Within r²SCAN+rVV10, tetragonal ThGeS (space group I4/mmm, #139) is found to have an atomic volume of 22 Å3/atom. In the lab, it shows a volume of 22.18 Å³/atom (diffraction).
Within r²SCAN+rVV10, CdZn4Te4S (space group Imm2) is found to have an atomic volume of 27 Å3/atom.
triclinic IrAs2 (space group P-1, #2) was studied in r²SCAN+D4, where its atomic volume equals 19 Å3/atom. When IrAs2 (P21/c) is measured, the volume is 17.34 Å³/atom (diffraction).
Within r²SCAN+rVV10, tetragonal Cu2BeSiTe4 (space group I-42m, #121) is found to have an atomic volume of 25 Å3/atom.
orthorhombic La2PtZn (space group Pmmn, #59) (without spin polarization) was studied in r2SCAN, where its atomic volume equals 25 Å3/atom.
Within r2SCAN, rhombohedral Ho3Tl4 (space group R-3, #148) is found to have an atomic volume of 26 Å3/atom.
trigonal CaFeTeO6 (space group P312, #149) was studied in r²SCAN+U, where its atomic volume equals 13 Å3/atom.
Within r2SCAN, purple plague (AuAl2) is found to have an atomic volume of 18 Å3/atom. As measured, it has a volume of 18.00 Å³/atom (diffraction).